Simulation summary

## trigonal Sn3SSe5 [#156], on the lattice of Pt3SSe5
optPBE-vdW results
density of states within about 0.2 eV of the Fermi level: 0.117 states/eV per atom

## MgScCuSn [F-43m], on the lattice of MgScPdSn
r²SCAN+rVV10 results
remark: doubtful
density of states within about 0.2 eV of the Fermi level: 0.367 states/eV per atom
mean Fermi velocity: 4.863 10⁵ m/s

## tetragonal CuZrSi2 [#129], on the lattice of ZrCuGe2
mBEEF results
density of states within about 0.2 eV of the Fermi level: 0.409 states/eV per atom

## rhombohedral ZnPt3Y2 [#166]
GGA-PBEsol results
density of states within about 0.2 eV of the Fermi level: 0.473 states/eV per atom
shear modulus (Hill average): 65.20 GPa
Young's modulus (Hill average): 171.6 GPa
elastic constant C11: 282.7 GPa
elastic constant C12: 88.09 GPa
elastic constant C13: 97.21 GPa

## orthorhombic Al3Cu2Ir [#65]
HSE results
density of states within about 0.2 eV of the Fermi level: 0.188 states/eV per atom

## NiAs-type CuSn [#194], -2.4% biaxial strain in the (10-10) plane
GGA-PBEsol results
density of states within about 0.2 eV of the Fermi level: 0.319 states/eV per atom
mean Fermi velocity: 11.61 10⁵ m/s
mean in-plane stress, positive in tension: -3.270 GPa

## orthorhombic TiZr2N [#71]
LDA (VWN) results
density of states within about 0.2 eV of the Fermi level: 0.817 states/eV per atom
mean Fermi velocity: 2.807 10⁵ m/s

## HfTiMoNi [P4mm]
vdW-DF3-opt2 results
density of states within about 0.2 eV of the Fermi level: 0.871 states/eV per atom

## L12 Mn3Ge, +2% biaxial strain in the (001) plane, other dimensions held
optB86b-vdW results
density of states within about 0.2 eV of the Fermi level: 1.281 states/eV per atom
mean Fermi velocity: 1.744 10⁵ m/s
spin polarisation near the Fermi level: 44.44 %
largest spin moment on one atom: 1.773 μB
energy relative to the unstrained cell: 11.48 meV/atom
mean in-plane stress, positive in tension: 7.165 GPa
measured: unstrained Mn3Ge (Pm-3m): ordered moment 0.87 μB (powder, for Mn, saturation magnetisation per Mn)

## tetragonal Ga2V2Y [#139]
AM05 results
density of states within about 0.2 eV of the Fermi level: 0.968 states/eV per atom

## rhombohedral AlGaBa2 [#160]
LDA (VWN) results
density of states within about 0.2 eV of the Fermi level: 0.745 states/eV per atom

## hexagonal HfB2, +0.75% biaxial strain in the (10-10) plane
OFR2 results
density of states within about 0.2 eV of the Fermi level: 0.095 states/eV per atom
energy relative to the unstrained cell: 1.936 meV/atom
mean in-plane stress, positive in tension: 4.549 GPa

## trigonal CuPd2Mg6 [#164]
optB88-vdW results
density of states within about 0.2 eV of the Fermi level: 0.362 states/eV per atom

## tetragonal GaCuMo4 [#97]
TPSS results
density of states within about 0.2 eV of the Fermi level: 0.672 states/eV per atom

## CaF2-type Ga2Pt, +2% uniaxial strain along [001], other dimensions held
HSE results
density of states within about 0.2 eV of the Fermi level: 0.324 states/eV per atom
mean Fermi velocity: 12.54 10⁵ m/s
energy relative to the unstrained cell: 3.476 meV/atom
uniaxial stress, positive in tension: 2.956 GPa

## L12 Pt3Ti, on the lattice of HfPt3
SCAN results
density of states within about 0.2 eV of the Fermi level: 0.395 states/eV per atom
mean Fermi velocity: 2.676 10⁵ m/s

## trigonal VNb2TaC4 [#156]
BEEF-vdW results
density of states within about 0.2 eV of the Fermi level: 0.672 states/eV per atom

## tetragonal In4AgNi [#123]
GGA-PBEsol results
density of states within about 0.2 eV of the Fermi level: 0.376 states/eV per atom

## Nb2Ru6B [Fm-3m]
HSE12 results
density of states within about 0.2 eV of the Fermi level: 0.179 states/eV per atom

## hexagonal Cd2Mg3Sr [#191]
rev-vdW-DF2 results
density of states within about 0.2 eV of the Fermi level: 0.540 states/eV per atom

## monoclinic AgW7 [#12]
SCAN+rVV10 results
density of states within about 0.2 eV of the Fermi level: 0.442 states/eV per atom

## tetragonal ZnAgCd2 [#99], on the lattice of Au2AgZn
WC results
density of states within about 0.2 eV of the Fermi level: 0.235 states/eV per atom

## BaPdInSn [R3m]
AM05 results
density of states within about 0.2 eV of the Fermi level: 0.511 states/eV per atom
mean Fermi velocity: 5.313 10⁵ m/s

## tetragonal InNiAs [#129]
GGA-PBEsol results
density of states within about 0.2 eV of the Fermi level: 0.416 states/eV per atom
Drude plasma energy (mean over directions): 4.819 eV
Drude plasma energy (in the basal plane): 4.758 eV
Drude plasma energy (along c): 4.938 eV
resistivity times mean free path, ρλ (mean over directions): 13.31 10⁻¹⁶ Ω m²
resistivity times mean free path, ρλ (in the basal plane): 13.98 10⁻¹⁶ Ω m²

## C15 Ni2Hf [#227]
r²SCAN+rVV10 results
density of states within about 0.2 eV of the Fermi level: 0.562 states/eV per atom

## orthorhombic SnGaYAg [#47]
GGA-PBEsol results
density of states within about 0.2 eV of the Fermi level: 0.364 states/eV per atom
mean Fermi velocity: 7.695 10⁵ m/s
shear modulus (Hill average): 40.50 GPa
Young's modulus (Hill average): 103.9 GPa
Drude plasma energy (mean over directions): 5.664 eV
resistivity times mean free path, ρλ (mean over directions): 13.50 10⁻¹⁶ Ω m²

## orthorhombic MoTaAsP [#44]
GGA-PBEsol results
density of states within about 0.2 eV of the Fermi level: 0.380 states/eV per atom
mean Fermi velocity: 4.838 10⁵ m/s
shear modulus (Hill average): 115.6 GPa
Young's modulus (Hill average): 293.5 GPa
Drude plasma energy (mean over directions): 4.122 eV
resistivity times mean free path, ρλ (mean over directions): 15.68 10⁻¹⁶ Ω m²

## tetragonal Cd3BaTe4 [#123], on the lattice of BaCa3Te4
TASK results
density of states within about 0.2 eV of the Fermi level: 0.325 states/eV per atom

## orthorhombic MoTe2 [#58]
optB88-vdW results
density of states within about 0.2 eV of the Fermi level: 0.502 states/eV per atom

## Sn3Ge4C [P3m1], at 3 GPa
GGA-PBEsol results
density of states within about 0.2 eV of the Fermi level: 0.133 states/eV per atom

## tetragonal FeMn2Ti3 [#123], +3% biaxial strain in the (001) plane
GAM results
remark: doubtful
density of states within about 0.2 eV of the Fermi level: 1.339 states/eV per atom
spin polarisation near the Fermi level: -46.41 %
largest spin moment on one atom: 2.882 μB
energy relative to the unstrained cell: 5.847 meV/atom
mean in-plane stress, positive in tension: 2.632 GPa

## cubic Cu4YMg [#216]
GGA-PBEsol results
density of states within about 0.2 eV of the Fermi level: 0.457 states/eV per atom
Drude plasma energy (mean over directions): 4.595 eV
resistivity times mean free path, ρλ (mean over directions): 12.77 10⁻¹⁶ Ω m²